| crystal | space group | case | functional | calculated energy gap [eV] | observed |
|---|---|---|---|---|---|
| Al₃Ga₃As₂PSb₃(101̄0) surface | No. 157 | 12.5 Å slab | HSE06@PBE | 1.14 | - |
| In₂CdSe₄ | No. 121 | - | HSE06@PBE | 1.45 | In2CdSe4 (α): band gap 1.61 eV (83 K, indirect, unpolarized, photoconductivity) |
| 1T-HfSe2 | P-3m1 | sheet, 4 layers | DFT (LDA) | 0.15 | bulk HfSe2 (P-3m1): band gap 1.1 eV |
| tetragonal GeO₂(101) surface | - | 7.2 Å slab | DFT (LDA) | 1.19 | bulk GeO2 (rutile, P42/mnm): band gap 4.68 eV (10 K, optical absorption) |
| Au(110) surface | - | 13.2 Å slab | DFT-PBE | 0.00 | bulk Au (Fm-3m): band gap 0 eV (a metal, no gap) |
| ordered Cd₀.₅Mg₀.₅Cl₂ | No. 12 | two-dimensional structure, 5 ML | PBE0 | 6.13 | - |
| PtSnS₂Se₂ | No. 12 | - | HSE06@PBE | 0.80 | - |
| α-SnS(110) surface | - | 5.7 Å slab | DFT (LDA) | 0.95 | bulk SnS (orthorhombic, Pnma): band gap 1.1 eV (approximate) |
| AsI₃ | No. 162 | two-dimensional structure, 3 ML | HSE06+D3(BJ) | 2.65 | bulk AsI3 (R-3): band gap 2.31 eV (90 K, indirect, optical absorption) |
| Ta₂O₅(010) surface | No. 59 | 19.7 Å slab | DFT-PBE | 1.07 | bulk Ta2O5 (phase not stated): band gap 4.0 eV (approximate) |
| As₄P₃I₃ | - | two-dimensional structure | HSE06@PBE | 0.57 | - |
| S | No. 154 | - | GW (G0W0@PBE) | 2.91 | S (orthorhombic, Fddd): band gap 2.6 eV |
| Ti2Co2NiSi4 | P3m1 | (11-20) surface, 5.6 Å film | DFT-PBEsol | 0.00 | - |
| Zn₃Hg₂Cd₄Mg₃S₁₂ | No. 157 | - | HSE06@PBE | 2.34 | - |
| Mg₂HgSe₃ | No. 44 | - | HSE06@PBE | 2.09 | - |
| wurtzite GaN | P63mc | (10-10) surface, 11.0 Å film | HSE06@PBE | 2.83 | bulk GaN (2H, P63mc): band gap 3.39 eV (direct) |